First-principles data

Calculations on PdPtSi in P6̄2m with LDA yield a ρ of 13.13 g cm⁻³, an average distance from each atom to its closest neighbor of 2.420 Å, an a-axis length of 6.374 Å, a unit cell dimension c of 3.555 Å and a mean Pt-site bond distance (CN = 4) of 2.413 Å.
With PBE+rVV10L, we obtain for Ba₂TaZrO₆ in P4/mmm a volume of 14.4 Å³ per atom.
With MS2, we obtain for Zn₂SiGeSb₄ in Pc (remark: doubtful: it includes the strain energy of another functional's geometry) a formation energy of 0.07 eV/atom.
Calculations on Ta3CN2 in P-6m2 with PBE (remark: doubtful: it includes the strain energy of another functional's geometry) yield an E − E(P3̄m1 ordering) of -15.43 meV/atom.
With PBEsol, we obtain for Pt₄GeSi₃ in Pm a formation energy of -0.68 eV/atom.
Calculations on TaWMo₂C₄ in P6̄m2 with r²SCAN yield a mean density of states in a window of roughly ±0.2 eV centred on EF of 0.290 states/eV per atom.
Calculations on SiC in P6̄m2 (ε_[11̄00] = +2%, uniaxial) with LDA yield an electron band mass of 0.34 mₑ. When unstrained SiC (alpha, wurtzite, P63mc) is measured, the electron mass is 0.6 m_e (300 K).
With PBEsol, we obtain for cubic SrRuO₃ in Pm3̄m (at 2.5 GPa) a mean density of states in a window of roughly ±0.2 eV centred on EF of 0.608 states/eV per atom, a spin polarisation in the vicinity of the Fermi level of 9.48 % and a largest atomic spin magnetic moment of 0.905 μB. In the lab, SrRuO3 (Pnma) at ambient pressure shows an ordered moment of 1.4 μB (for Ru, neutron powder diffraction).
With r²SCAN, we obtain for TaMoSe₄ in P6̄m2 (+3% (0001) biaxial strain, out-of-plane dimension fixed) a mean density of states in a window of roughly ±0.2 eV centred on EF of 0.415 states/eV per atom.
With optB88-vdW, we obtain for PtS₂ in Pa3̄ a mean density of states in a window of roughly ±0.4 eV centred on EF of 0.719 states/eV per atom, a shear modulus (VRH average) of 45.37 GPa, an E_Hill of 122.4 GPa, an energy difference ΔE with respect to the octahedral 1T phase of 249.7 meV/atom, an isotropic Poisson ratio (VRH) of 0.348 and a longitudinal sound velocity vl (polycrystalline) of 4.856 km/s.
Calculations on ScInN₂ in R3m with HSEsol yield a calculated band gap of 2.09 eV.
With LDA, we obtain for rhombohedral NdOF in R-3m a largest atomic spin magnetic moment of 2.983 μB.
Calculations on Pd₂Ag₃Cu₂Ga in Pmmm with PBE yield a ρ of 9.920 g cm⁻³, an average distance from each atom to its closest neighbor of 2.698 Å, an a-axis length of 3.816 Å, a cell length b of 4.148 Å, a unit cell dimension c of 7.754 Å and a mean Pd-site bond distance (CN = 12) of 2.794 Å.
Calculations on ErYGaCd in F-43m with PBEsol yield a formation energy of -0.52 eV/atom.
With LDA, we obtain for Ti₂Pd₃AlI₂ in I4̄m2 a mean density of states in a window of roughly ±0.2 eV centred on EF of 0.918 states/eV per atom.
Calculations on RuPt in P4/mmm (under biaxial strain of -0.8% in the (001) plane) with r²SCAN yield a min. optical phonon freq. at Γ (imag. as negative) of 156.8 cm⁻¹.
With PBEsol, we obtain for rock-salt InN in Fm-3m (+1.5% biaxial strain in the (001) plane) a ρ of 8.365 g cm⁻³, an average distance from each atom to its closest neighbor of 2.296 Å, a shortest In–neighbor distance in the first coordination shell of 2.296 Å, a longest center-to-vertex distance in the In coordination polyhedron of 2.360 Å and a strain perpendicular to the (001) plane of -1.259 %. Measurements on unstrained InN (P63mc) find a density of 6.88 g/cm³.
Calculations on ZrTi2Zn2Sn2 in Fmmm with AM05 (remark: doubtful: the average over energy may be far from the value at the Fermi level itself, and can even change the other way) yield a mean density of states in a window of roughly ±0.2 eV centred on EF of 0.728 states/eV per atom.
With PET-OMat-S (machine-learned potential), we obtain for Cs₂CdPbBr₆ in Fm3̄m (under biaxial strain of -2% in the (001) plane) a volume of 38.1 Å³ per atom.
Calculations on Ge₃SiO₈ in C2 (under biaxial strain of +1.6% in the (010) plane) with PBE yield a hole eff. mass (directional harmonic avg.) of 3.008 mₑ, an E(ε) − E(0) of 0.866 meV/atom and a mean in-plane stress (negative in compression) of 0.732 GPa.
Calculations on RuPdNiSi₆ in I4mm with WC yield a calculated band gap of 0.00 eV.
Calculations on delta′-LiAl3 in Pm-3m with LDA yield a min. optical phonon freq. at Γ (imag. as negative) of 218.3 cm⁻¹.
Calculations on Al₄N₃P in P3m1 with LDA (remark: doubtful: it includes the strain energy of another functional's geometry) yield a formation energy of -0.85 eV/atom.
Calculations on HfTi5N6 in P-31m (on the lattice of HfMo5N6) with PBE yield a mean density of states in a window of roughly ±0.4 eV centred on EF of 0.602 states/eV per atom.
Calculations on WSeTe in P6₃mc with optB88-vdW yield a volume of 24.2 Å³ per atom.
With PBEsol, we obtain for Cu2PbSnTe4 in I-4 (+1.6% biaxial strain in the (100) plane) a volume of 32.0 Å³ per atom.
With PET-OMat-S (machine-learned potential), we obtain for PtNiSi in P6₃/mmc a bulk modulus of 201 GPa.
Calculations on 2H-AlP (under biaxial strain of +2% in the (0001) plane) with GFN1-xTB (tight binding) yield a min. optical phonon freq. at Γ (imag. as negative) of 96.07 cm⁻¹.
With revTPSS, we obtain for GdCuSn in P6₃mc (ε_[11̄00] = +2%, uniaxial) a largest atomic spin magnetic moment of 6.750 μB. As measured, unstrained GdCuSn (P63mc) has an ordered moment of 6 μB (polycrystal, for Gd, 4 K, neutron powder diffraction).
With HSE06@PBE, we obtain for HfGeSi2O8 in Imm2 a calculated smallest valence-to-conduction band gap at the same k-point of 4.572 eV.
With PBE+D3(BJ), we obtain for TaWS3Se in P3m1 (+2% biaxial strain in the (0001) plane) a calculated band gap of 0.00 eV.
With SevenNet-0 (machine-learned potential), we obtain for MoMnO₄ in Cmmm (remark: doubtful: it relaxed to a cell whose proportions differ from the given one's by over 8%; without LO-TO splitting) a highest optical phonon frequency at Γ of 638 cm⁻¹. Experiment gives MoMnO4 (C2/m) a highest zone-centre phonon of 944 cm⁻¹ (powder, Raman spectroscopy).